In experiments on SiC (F-43m), the volume is 10.35 Å³/atom (diffraction).
Q: What does PBEsol+D3(BJ) give for 3C-SiC (F-43m)?
A: The atomic volume is 10.2 Å^3/atom.

Q: What does PET-MAD-S 1.6 (machine-learned potential) give for TiTaNb2N4 (P3m1) (+3% biaxial strain in the (0001) plane)?
A: The atomic volume is 10.9 Å^3/atom.

Task: estimate the DFT-PBE result for NbSi3C4 (P3m1).
Answer: atomic volume 11.4 Å^3/atom

Task: estimate the SevenNet-0 (machine-learned potential) result for Hg2Mg3S4Se (R3m) (-2% biaxial strain in the (0001) plane).
Answer: atomic volume 24.7 Å^3/atom

Q: What does DFT-r2SCAN give for InSbNAs (P3m1)?
A: The atomic volume is 22.6 Å^3/atom.

Q: What does rVV10 give for tantalum platinum telluride (TaPtTe4) (P2/m)?
A: The atomic volume is 28.6 Å^3/atom.

Task: estimate the DFT-PBE result for RbSrLaTeO6 (F-43m) (at 6 GPa).
Answer: atomic volume 15.3 Å^3/atom

Q: What does DFT-PBE give for scandium aluminum nitride (Sc2AlN3) (Immm)?
A: The atomic volume is 10.6 Å^3/atom.

Task: estimate the DFT-PBE result for beryllium mercury zinc telluride (BeHgZn2Te4) (I-42m).
Answer: atomic volume 30.3 Å^3/atom

Task: estimate the DFT-PBEsol result for ordered ZnSe0.5Te0.5 (R3m).
Answer: atomic volume 25.2 Å^3/atom

Task: estimate the DFT-PBEsol result for NaCsGeF6 (F-43m).
Answer: atomic volume 17.0 Å^3/atom

Q: What does SevenNet-l3i5 (machine-learned potential) give for hafnium tantalum tungsten carbide (Hf2Ta3WC6) (C2) (-1% uniaxial strain along [100])?
A: The atomic volume is 11.5 Å^3/atom.

Task: estimate the MACE-MPA-0 (machine-learned potential) result for SiCO4 (P4/nbm).
Answer: atomic volume 7.0 Å^3/atom

Measurements on unstrained CaFCl (P4/nmm) find a volume of 17.23 Å³/atom (diffraction).
Q: What does MACE-MPA-0 (machine-learned potential) give for CaFCl (P4/nmm) (-0.75% biaxial strain in the (001) plane)?
A: The atomic volume is 17.3 Å^3/atom.

Q: What does PBE+D3(BJ) give for gallium aluminum nitride (Ga2AlN3) (P63mc)?
A: The atomic volume is 11.2 Å^3/atom.

Task: estimate the DFT-PBEsol result for tantalum tungsten nitride (TaWN2) (P4/mmm).
Answer: atomic volume 10.2 Å^3/atom